## first transition structure in the reaction where the OH⁻ anion cleaves the Si–N bond of Si(NH2)2(OH)–NH2 (a molecular model of silicon nitride) in water, 3 further explicit waters, etchant at 1 mol/L, associative path; at this point: Si-O forms and H transfer
B3LYP-D4/C-PCM results
r(Si–N_leaving): 1.720 Å
imaginary frequency magnitude: 176 1/cm
length of the forming Si–O bond: 2.466 Å
bond angle between the attacking and departing groups: 82 °

## OH-terminated amorphous SiO2 (4.1 OH nm⁻²), Si atom (in C5H15N2Si; bonded to 2 N and C, and to O of the surface) of the adsorbed product of the step O-H* + SiMe2(NMe2)2 → O-SiMe(NMe2)2* + CH4, coverage 0.69 per nm²
PBEsol ΔSCF on r2SCAN+rVV10 geometries results
remark: not checked against measurements; one small patch, and a learned potential made the glass; the surface is metastable, as it has a lower form; the product may have lower forms
ΔE_b(Si 2p3/2) vs. gas-phase (CH3)2Si[N(CH3)2]2 (Si bonded to 2 N and 2 C): 1.02 eV

## monoclinic P21/c ZrO2 with 3.12% cation-site Be doping and 1.56% of O sites vacant for charge compensation, clamped to the polar phase's (111) plane at 0% biaxial strain, in its own lowest orientation, one quasi-random Zr31BeO63 cell
r2SCAN+rVV10 results
remark: the monoclinic phase is strongly distorted
mean net Bader charge of Be: 1.76 e
mean net Bader charge of Zr: 2.69 e
mean net Bader charge of O: -1.35 e

## the reaction AlCl3* → AlCl2* + Cl* on Cu(111)
harmonic transition-state theory on rev-vdW-DF2 results
remark: this method missed its lab check on barriers
log₁₀ of the forward rate constant k_f (s⁻¹) at 200 °C: 10.4
log₁₀ of the forward rate constant k_f (s⁻¹) at 300 °C: 10.7
log₁₀ of the forward rate constant k_f (s⁻¹) at 400 °C: 11.0
log10(k_rev/s⁻¹) at 300 °C, per site at unit coverages: 11.8
log10 of the reactive uptake coefficient per gas-surface collision at T = 300 °C: 0.0

## α-aluminum oxide, interstitial bromine diffusion, path: the lowest for long-range travel, charge -1
r2SCAN results
remark: not checked against measurements
diffusion barrier: 1.60 eV
volume of migration, defined as +∂E_m/∂p: -2.5 Å^3
dE_m/dε for in-plane biaxial strain, (001) plane (ε > 0 in tension): 23 meV/%
smallest signed change in migration barrier per unit tensile strain over all orientations, uniaxial stress along [100]: -15 meV/%
(∂E_m/∂ε)_max over orientations, uniaxial stress along [100], tension positive: 41 meV/%

## adsorbed Al(C2H5)2I on the Al-terminated γ-TiAl(110) surface
rev-vdW-DF2 results
remark: this method missed its lab check on binding energies; some starts fell apart, so it may be short-lived
ΔG of adsorption at 200 °C and a pressure of 10 Pa, harmonic adsorbate model: -0.05 eV
ΔG of adsorption at 300 °C and a pressure of 10 Pa, harmonic adsorbate model: 0.24 eV
ΔG of adsorption at 400 °C and a pressure of 10 Pa, harmonic adsorbate model: 0.53 eV

## Si-doped t-HfO2 (P42/nmc) at 6.25% of cation sites, with dopants filling successive neighbouring cation planes perpendicular to the polar-phase b axis, stress-free, Hf30Si2O64 cell
PBEsol results
remark: the same calculation in r2SCAN+rVV10 missed its lab check
energy difference from the polar Pca2_1 phase, E − E(Pca2_1): -27.2 meV per formula unit

## transition state of the gas-phase ligand exchange Pt(MeCp)(CH3)3 + Zn(C2H5)2 → Pt(C2H5)(MeCp)(CH3)2 + Zn(C2H5)(CH3), singlet path
ωB97X-D3(BJ) results
imaginary frequency magnitude: 143 1/cm
r(Pt–Zn) for the extra bond linking the two reactants: 2.69 Å
Mayer bond order for the additional inter-reactant Pt-Zn bond: 0.13
net Hirshfeld charge on the first reactant moiety: 0.10 e

## hydroxylated rutile SnO2(110), with 4.7 terminal OH and 4.7 bridging OH per nm², after replacing 2.3 OH per nm² by F, 1.29 nm² cell
HSE06//r2SCAN+rVV10 results
remark: sensitive to the slab's thickness
surface-modification-induced change in vacuum level relative to the electrostatic potential at the slab center: 0.55 eV

## clean CuO(111), reaction Cu(hfac)* + Hhfac(g) → Cu(hfac)2* + H* (on O) at a top Cu atom (originally bonded to 3 O), 1.39 nm² cell
r2SCAN+rVV10 results
remark: not checked against measurements; a state may be metastable; crowded by its periodic images; r2SCAN+rVV10 distorts this crystal's cell
reaction energy for uptake of the ligand: -1.36 eV

## silicon (Si), defect pair of interstitial nitrogen and a substitutional tellurium atom (N_i–Te_Si), charge +1, Cs symmetry, local vibrational mode: the highest of 3
r2SCAN results
change in harmonic vibrational frequency on ¹⁵N labelling of the ¹⁴N atom of the defect: -28.4 1/cm

## gas-phase dissociative electron attachment e⁻ + RuCpCl → RuCl⁻ + Cp
B2GP-PLYP-D3(BJ)//ωB97X-D3(BJ) results
remark: not checked against measurements
thermochemical reaction threshold ΔE(0 K): 3.37 eV

## 3C-SiC (F-43m), Be on C's site, with the pure elements as reservoirs
HSE06 results
remark: not checked against measurements
E_f(q = 0, E_F = E_VBM): 5.87 eV
E_f(q = -1, E_F = E_VBM): 7.57 eV

## clean Si(001)-2×1 with its top two layers of Ge, neutral P atom on Si's site, 2.36 nm² cell
HSE06-D3(BJ)//r2SCAN+rVV10 results
remark: r2SCAN+rVV10 missed its lab check; its electronic state is in doubt; may include the trapping of the dopant's carrier
ΔE(9→3) between dimer rows, negative when favorable: -0.15 eV
energy change on moving the atom from the ninth to the third layer, beneath a dimer row: -0.61 eV
E_seg, 9th → 4th layer, between dimer rows (negative if favorable): -0.18 eV
E_seg(9→4), site below a dimer row, negative = favourable: -0.43 eV
segregation energy from the ninth to the sixth atomic layer, negative if favourable: -0.19 eV

## reaction SiHF3* → SiHF2* + F* on tetragonal MoSi2(112)
non-spin-polarized r2SCAN+rVV10//rev-vdW-DF2 results
remark: the same calculation in rev-vdW-DF2 missed its lab check; these minima needn't be the lowest
forward barrier height from the neighboring reactant-side minimum to the saddle point: 0.756 eV
barrier of the reverse reaction from the nearest minimum on the product side of the transition state: 0.879 eV

## hafnia (HfO2) (P21/c), baddeleyite structure, axes a < b < c, β = 100°, in uniaxial strain normal to (010), lateral lattice held
r2SCAN results
minimum eigenvalue of the acoustic tensor at 7.5% tensile strain: 33.8 GPa

## antipolar Pbca-ZrO2 with 6.25% of the host cations replaced by cobalt and 3.12% of the oxygen sites left vacant to compensate, stress-free, one quasi-random Zr30Co2O62 cell
r2SCAN+rVV10 results
CN_eff(Co): 5.7
average bond length of Co: 2.135 Å
CN_eff(Zr): 6.7
average bond length of Zr: 2.141 Å
CN_eff(O): 3.4
average bond length of O: 2.140 Å

## tantalum(V) nitride (Ta3N5) (Cmcm)
rev-vdW-DF2 results
cell volume per atom: 12.9 Å³ per atom
lab value: volume 12.82 Å³/atom (diffraction)

## interstitial H in a stack with an a-SiO2 dielectric and Pt(111) top and bottom electrodes, 1.7 Å from the electrode's outer plane at interface 1, 9.9×10¹³ per cm²
PBEsol results
remark: one site in one model; only its sign was checked against measurements
electron barrier shift (positive for an increase in effective work function): -0.03 eV

## Rh-site Si at the [1-10] symmetric tilt Σ3 (111) grain boundary in CsCl-type RhAl, substituting on the most compressed Rh site, one solute atom per 0.61 nm²
r2SCAN results
remark: not checked against measurements; the solute relaxes over 1 Å off that site
solute segregation energy, referenced to a substitutional site in bulk RhAl (negative values favour segregation): -2.27 eV

## gas-phase ion-pair formation e⁻ + HfCl4(NMe3) → HfCl4⁻ + NMe3⁺ + e⁻
B2GP-PLYP-D3(BJ)//ωB97X-D3(BJ) results
remark: not checked against measurements
thermochemical reaction threshold ΔE(0 K): 7.82 eV

## the aqueous oxidation of the Si-Si bond of Si(BH3⁻)(SiH3)(OH)-SiH3 (a cluster model of silicon with boron) by peracetic acid, 3 further explicit waters, etchant at 1 mol/L, one-step oxidation
ωB97M-V/C-PCM//B3LYP-D4 results
remark: this method missed its lab check; the change with temperature is unreliable
log₁₀(k_TST/s⁻¹) per bond (80 °C, [etchant] = 1 M): -4.7

## amorphous In-Ga-Zn oxide (In:Ga:Zn = 1:3:6), O atom (neighbours Ga at 1.90 Å (which has 3 O), Zn at 1.93 Å (4 O), Zn at 1.99 Å (4 O), Zn at 2.28 Å (5 O); 2.73 Å from the defect) at an O vacancy (charge +1; the missing O was bonded to 2 Ga and 1 Zn; nearest metals Ga at 1.8 Å, Zn at 2.2 Å, Ga at 2.3 Å, Zn at 3.1 Å and Ga at 3.1 Å)
r2SCAN results
remark: not checked against measurements; a learned potential made the glass; it may ionize in a larger cell; this form is never the stable one in HSE06
contact hyperfine parameter for O-17: -77.0 MHz
principal ¹⁷O HFCC (smallest in magnitude): -66.0 MHz
intermediate-magnitude principal value of the ¹⁷O hyperfine tensor: -66.0 MHz
principal ¹⁷O hyperfine coupling constant of largest magnitude: -99.0 MHz

## bixbyite indium(III) oxide (Ia-3), substitutional silver on the indium site (AgIn), charge +2, on the In site with 6 O at 2.18 Å
r2SCAN results
remark: such values missed their lab check, which had only other elements
initial-state In 3d core-level shift (CLS) in binding energy vs. pristine bulk, mean over 6 atoms 3.4 Å from the defect centre: 0.75 eV
initial-state In 3d core-level shift (CLS) in binding energy vs. pristine bulk, mean over 3 atoms 3.9 Å from the defect centre: 0.71 eV

## SiH* → H* + Si* on Si-terminated tetragonal WSi2(112)
rev-vdW-DF2 results
remark: this method missed its lab check
activation energy (E_a) relative to the adsorbed reactant state: 0.31 eV

## gaseous SiMe3I, name: iodotrimethylsilane
ωB97X-D3(BJ) results
net Hirshfeld charge on the Si atom: 0.35 e
Hirshfeld charge per methyl ligand: -0.07 e
net Hirshfeld charge on the I atom: -0.14 e

## β-gallium(III) oxide (C2/m), substitutional nitrogen on the oxygen site (NO), charge -1, on the O site with 4 Ga at 1.87 to 2.07 Å, atom: O with 4 Ga at 1.84 to 2.15 Å, 2.7 Å from the defect
r2SCAN ΔSCF results
remark: such values missed their lab check
oxygen 1s core-electron binding energy minus its value at the same site in the defect-free lattice: -0.69 eV
O 1s binding energy minus its site-averaged value in the defect-free lattice: -0.58 eV
initial-state contribution to the O 1s core-level shift relative to the same site in the perfect crystal: -0.68 eV
screening contribution to the O 1s binding-energy shift with respect to the corresponding site in the pristine crystal: -0.01 eV

## one gold atom on an unsupported InSe monolayer with one selenium vacancy on the upper side
rev-vdW-DF2 on r2SCAN+rVV10 geometries results
remark: the same calculation in r2SCAN+rVV10 missed its lab check
adsorption energy at the most stable site, relative to the isolated atom (positive = bound): 2.75 eV
transition-state energy for penetration relative to the free atom: -0.96 eV
ΔE_min (ref. adatom on pristine sheet): -1.72 eV
energy change from an adatom on the pristine sheet to the transition state for crossing the sheet: 0.08 eV

## clean TiN(100), (2,4-dimethylpentadienyl)(ethylcyclopentadienyl)ruthenium adsorbed on a full inhibitor layer of bis(dimethylamino)dimethylsilane (bound by SiMe2(NMe2)2 → SiC4H12N* + C2H6N*; 1.1 per nm²), less one molecule per cell,, 1.78 nm² cell, gas at 10 Pa
transition-state theory on optB88-vdW//r2SCAN+rVV10 results
remark: not checked against measurements; its electronic state is in doubt; with estimated vibrations
log10 of the equilibrium fractional coverage of the molecular (non-dissociated) precursor state at 250 °C, ignoring its reactions: -3.4

## hafnium nitride (HfN) (Fm-3m), substitutional ruthenium on the nitrogen site (RuN), rich limits set by the pure elements or spontaneous vacancies, ignoring other compounds
PBEsol on r2SCAN geometries results
remark: not checked against measurements
heat of solution of bulk ruthenium at the Hf-rich limit: 4.28 eV
heat of solution of bulk ruthenium at the N-rich limit: 6.18 eV

## gas-phase dissociative electron attachment e⁻ + InBr3(NCMe) → InBr2(NCMe)⁻ (as loosely held pieces) + Br, NCMe: acetonitrile
ωB97M-V//ωB97X-D3(BJ) results
remark: not checked against measurements
thermochemical reaction threshold ΔE(0 K): 0.14 eV

## an isolated pair of neutral B and Na atoms, lowest electronic state found, relative to the separate atoms
scalar-relativistic Hartree-Fock results
remark: not checked against measurements
interaction energy at a separation of 2 Å: 0.452 eV
interaction energy at a separation of 2.2 Å: -0.102 eV